* w-BN [P63mc]: DFT (LDA) isotropic shear modulus μ (Hill approximation) 402.6 GPa, polycrystalline Young's modulus (Hill) 905.5 GPa, C11 985.4 GPa, C12 147.2 GPa, C13 65.48 GPa [experiment: BN (cubic, F-43m): shear modulus = 405 GPa (polycrystal, 298 K); BN (phase not stated): Young's modulus = 83 GPa (ceramic, hot pressed, about 5% porosity)]
* InGaS3 [R32]: MACE-MPA-0 (machine-learned potential) isotropic shear modulus μ (Hill approximation) 21.21 GPa, polycrystalline Young's modulus (Hill) 58.47 GPa, C11 121.7 GPa, C12 77.74 GPa, C13 49.66 GPa, C33 124.5 GPa
* orthorhombic MoNbN₂ [Pmm2, orthorhombic]: PET-OMat-S (machine-learned potential) isotropic shear modulus μ (Hill approximation) 182.1 GPa, polycrystalline Young's modulus (Hill) 463.8 GPa
* diamond cubic Si: PET-OMAD-S (machine-learned potential) isotropic shear modulus μ (Hill approximation) 50.73 GPa, polycrystalline Young's modulus (Hill) 127.6 GPa, C11 137.5 GPa, C12 63.03 GPa, C44 62.43 GPa, Voigt-Reuss-Hill Poisson ratio ν_VRH 0.258 [experiment: shear modulus = 63.7 GPa (300 K), Young's modulus = 160 GPa (300 K, nominal value), C11 = 165.7 GPa (single crystal, 293 K, ultrasonic), C12 = 64 GPa (single crystal, 300 K), C44 = 79.6 GPa (cubic, single crystal, 298 K), Poisson's ratio = 0.223 (isotropic aggregate from single-crystal elastic data)]
* In2Ga3AlAs6 [P3m1]: SevenNet-0 (machine-learned potential) isotropic shear modulus μ (Hill approximation) 20.64 GPa, polycrystalline Young's modulus (Hill) 54.49 GPa, C11 82.10 GPa, C12 38.41 GPa, C13 30.33 GPa, C33 92.20 GPa
* monoclinic In₄PAsSb₂ [Cm, monoclinic]: MACE-MPA-0 (machine-learned potential) isotropic shear modulus μ (Hill approximation) 18.28 GPa, polycrystalline Young's modulus (Hill) 48.45 GPa, Voigt-Reuss-Hill Poisson ratio ν_VRH 0.326, empirically predicted hardness HV 2.760 GPa, aggregate compressional wave velocity VP 3.671 km/s, polycrystalline shear wave velocity 1.867 km/s
* cubic PdFe [Pm3̄m, cubic]: EAM (force field) (remark: not the ground state) isotropic shear modulus μ (Hill approximation) 42.67 GPa, polycrystalline Young's modulus (Hill) 118.1 GPa, C11 186.7 GPa, C12 162.0 GPa, C44 91.28 GPa, Voigt-Reuss-Hill Poisson ratio ν_VRH 0.384
* InAlPSb [R3m]: PET-OMat-S (machine-learned potential) isotropic shear modulus μ (Hill approximation) 29.09 GPa, polycrystalline Young's modulus (Hill) 73.69 GPa, C11 96.92 GPa, C12 33.04 GPa, C13 26.88 GPa, C33 106.5 GPa
* orthorhombic Al₂O₃ [Fdd2, orthorhombic]: DFT-PBE isotropic shear modulus μ (Hill approximation) 114.8 GPa, polycrystalline Young's modulus (Hill) 287.0 GPa [experiment: Al2O3 (R-3c): Young's modulus = 390 GPa (99.5% Al2O3 ceramic); Al2O3 (phase not stated): shear modulus = 152 GPa (ceramic, 298 K, 99.5% Al2O3)]
* trigonal TaSiC₂ [P3m1, trigonal]: PET-MAD-S 1.6 (machine-learned potential) isotropic shear modulus μ (Hill approximation) 111.9 GPa, polycrystalline Young's modulus (Hill) 284.8 GPa, C11 366.9 GPa, C12 90.43 GPa, C13 138.5 GPa, C33 422.1 GPa
* trigonal Hg₄SSeTe₂ [P3m1, trigonal]: Stillinger-Weber (force field) isotropic shear modulus μ (Hill approximation) 16.25 GPa, polycrystalline Young's modulus (Hill) 43.87 GPa, C11 70.05 GPa, C12 38.87 GPa, C13 35.87 GPa, C33 77.37 GPa
* trigonal AlGa₃In₂Sb₆ [P3m1, trigonal]: PET-MAD-S 1.6 (machine-learned potential) isotropic shear modulus μ (Hill approximation) 25.55 GPa, polycrystalline Young's modulus (Hill) 64.75 GPa, C11 83.42 GPa, C12 30.79 GPa, C13 22.46 GPa, C33 98.69 GPa
* orthorhombic ordered Mg₀.₇₅Zn₀.₂₅F₂ [Imm2, orthorhombic]: SevenNet-l3i5 (machine-learned potential) isotropic shear modulus μ (Hill approximation) 45.60 GPa, polycrystalline Young's modulus (Hill) 117.0 GPa, Γ-point frequency of the computational cell's topmost phonon branch 492.0 cm⁻¹, ΔE relative to the Cmmm configuration 0.688 meV atom⁻¹
* rhombohedral ordered ZnS₀.₅Te₀.₅ [R3m, rhombohedral]: Stillinger-Weber (force field) isotropic shear modulus μ (Hill approximation) 36.48 GPa, polycrystalline Young's modulus (Hill) 97.03 GPa, C11 175.2 GPa, C12 85.68 GPa, C13 58.40 GPa, C33 123.1 GPa
* Fe2Co3Ni3 [P4mm]: MACE-MPA-0 (machine-learned potential) isotropic shear modulus μ (Hill approximation) 80.48 GPa, polycrystalline Young's modulus (Hill) 209.8 GPa, C11 232.1 GPa, C12 148.2 GPa, C13 148.0 GPa, C33 251.2 GPa
* MgSiN2 [P3m1]: PET-OMAD-S (machine-learned potential) isotropic shear modulus μ (Hill approximation) 84.92 GPa, polycrystalline Young's modulus (Hill) 215.8 GPa, C11 294.2 GPa, C12 111.7 GPa, C13 69.98 GPa, C33 320.5 GPa [experiment: MgSiN2 (Pna21): shear modulus = 113 GPa (powder), Young's modulus = 281 GPa (ceramic)]
* half-Heusler BiFeNb: PET-OMat-S (machine-learned potential) isotropic shear modulus μ (Hill approximation) 66.30 GPa, polycrystalline Young's modulus (Hill) 175.2 GPa, C11 306.7 GPa, C12 92.06 GPa, C44 47.53 GPa, Voigt-Reuss-Hill Poisson ratio ν_VRH 0.322
* monoclinic NiMnPd₂O₄ [C2/m, monoclinic]: PET-OMat-S (machine-learned potential) isotropic shear modulus μ (Hill approximation) 70.32 GPa, polycrystalline Young's modulus (Hill) 181.7 GPa
* orthorhombic AuIn₂Sb₃ [Imm2, orthorhombic]: PET-OMat-S (machine-learned potential) isotropic shear modulus μ (Hill approximation) 4.05 GPa, polycrystalline Young's modulus (Hill) 11.77 GPa, Voigt-Reuss-Hill Poisson ratio ν_VRH 0.451, aggregate compressional wave velocity VP 2.671 km/s, polycrystalline shear wave velocity 0.796 km/s, Debye temperature from elastic constants 83.19 K
* TaHfN [P4/nmm]: PET-OMAD-S (machine-learned potential) isotropic shear modulus μ (Hill approximation) 71.36 GPa, polycrystalline Young's modulus (Hill) 189.1 GPa, C11 308.0 GPa, C12 188.7 GPa, C13 120.3 GPa, C33 210.0 GPa
* orthorhombic CoLa₂O₄ [Cmmm, orthorhombic]: MACE-MPA-0 (machine-learned potential) (remark: not the ground state) isotropic shear modulus μ (Hill approximation) 55.61 GPa, polycrystalline Young's modulus (Hill) 146.3 GPa, Γ-point frequency of the computational cell's topmost phonon branch 541.8 cm⁻¹, Voigt-Reuss-Hill Poisson ratio ν_VRH 0.315, aggregate compressional wave velocity VP 5.463 km/s, polycrystalline shear wave velocity 2.837 km/s
* zincblende GaAs [F4̄3m, cubic]: RPBE isotropic shear modulus μ (Hill approximation) 40.34 GPa, polycrystalline Young's modulus (Hill) 98.91 GPa, C44 50.77 GPa, polycrystalline shear wave velocity 2.901 km/s, Debye temperature from elastic constants 326.8 K [experiment: shear modulus = 46.6 GPa, Young's modulus = 117 GPa, C44 = 59.4 GPa (zincblende, single crystal, pure), transverse speed of sound = 3.35 km/s (300 K), Debye temperature = 344 K (zincblende, 300 K)]
* wurtzite SiGe [P63mc]: GFN1-xTB (tight binding) isotropic shear modulus μ (Hill approximation) 37.78 GPa, polycrystalline Young's modulus (Hill) 97.17 GPa, relative energy E_rel (reference: P3̄m1 structure) 5.68 meV atom⁻¹, Voigt-Reuss-Hill Poisson ratio ν_VRH 0.286, empirically predicted hardness HV 5.705 GPa
* sphalerite ZnTe: Stillinger-Weber (force field) isotropic shear modulus μ (Hill approximation) 19.99 GPa, polycrystalline Young's modulus (Hill) 53.05 GPa, C11 72.97 GPa, C12 40.18 GPa, C44 22.81 GPa [experiment: shear modulus = 23.5 GPa, Young's modulus = 61.1 GPa, C11 = 73.7 GPa, C12 = 40.7 GPa (300 K), C44 = 31.15 GPa (cubic, single crystal, 298 K, constant E)]
* antifluorite SnMg₂: PBE+D3 isotropic shear modulus μ (Hill approximation) 24.22 GPa, polycrystalline Young's modulus (Hill) 61.11 GPa, C11 69.84 GPa, C12 29.16 GPa, C44 27.21 GPa, Voigt-Reuss-Hill Poisson ratio ν_VRH 0.262 [experiment: shear modulus = 34.2 GPa (single crystal, isotropic average of measured single-crystal elastic constants), C11 = 82.4 GPa (300 K), C12 = 20.8 GPa (sound velocities), C44 = 36.6 GPa]
* TaNb3P4 [Pmm2]: DFT-PBE isotropic shear modulus μ (Hill approximation) 107.8 GPa, polycrystalline Young's modulus (Hill) 272.5 GPa, Voigt-Reuss-Hill Poisson ratio ν_VRH 0.263, aggregate compressional wave velocity VP 6.652 km/s, polycrystalline shear wave velocity 3.771 km/s, Debye temperature from elastic constants 495.7 K
* Ru [Fm-3m]: CHGNet 0.3.0 (machine-learned potential) isotropic shear modulus μ (Hill approximation) 43.85 GPa, polycrystalline Young's modulus (Hill) 125.1 GPa, C11 303.6 GPa, C12 273.9 GPa, C44 86.94 GPa, Voigt-Reuss-Hill Poisson ratio ν_VRH 0.426 [experiment: Ru (P63/mmc): shear modulus = 191.1 GPa (single crystal, Hill average of measured single-crystal constants), Young's modulus = 414 GPa (annealed); Ru (hcp, P63/mmc): Poisson's ratio = 0.25]
* orthorhombic TiGeO₄ [Cmmm, orthorhombic]: rigid-ion Morse (force field) isotropic shear modulus μ (Hill approximation) 146.4 GPa, polycrystalline Young's modulus (Hill) 368.2 GPa, Voigt-Reuss-Hill Poisson ratio ν_VRH 0.257, aggregate compressional wave velocity VP 9.331 km/s, polycrystalline shear wave velocity 5.335 km/s, Debye temperature from elastic constants 821.2 K
* B2NP [P-6m2]: DFT (LDA) isotropic shear modulus μ (Hill approximation) 49.73 GPa, polycrystalline Young's modulus (Hill) 127.0 GPa, C11 480.5 GPa, C12 223.9 GPa, C13 1.25 GPa, C33 32.18 GPa
* B20 CoSi [P2₁3, cubic], on the lattice of CoGe: DFT-PBEsol isotropic shear modulus μ (Hill approximation) 79.38 GPa, polycrystalline Young's modulus (Hill) 191.8 GPa, C11 193.3 GPa, C12 67.51 GPa, C44 92.75 GPa [experiment: unstrained CoSi (P213): C11 = 345.3 GPa (single crystal, 300 K), C12 = 133.2 GPa (single crystal, 6.5 K, sound velocities), C44 = 115.9 GPa (single crystal, 300 K)]
* hexagonal HfS₂ [P6₃mc, hexagonal]: PBE+D3(BJ) isotropic shear modulus μ (Hill approximation) 24.66 GPa, polycrystalline Young's modulus (Hill) 61.52 GPa, total energy relative to the octahedrally coordinated 1T polytype 5.67 meV atom⁻¹, Voigt-Reuss-Hill Poisson ratio ν_VRH 0.247
* marcasite-type OsP₂ [Pnnm, orthorhombic]: DFT-PBE isotropic shear modulus μ (Hill approximation) 156.9 GPa, polycrystalline Young's modulus (Hill) 377.6 GPa, Voigt-Reuss-Hill Poisson ratio ν_VRH 0.203, aggregate compressional wave velocity VP 6.719 km/s, polycrystalline shear wave velocity 4.101 km/s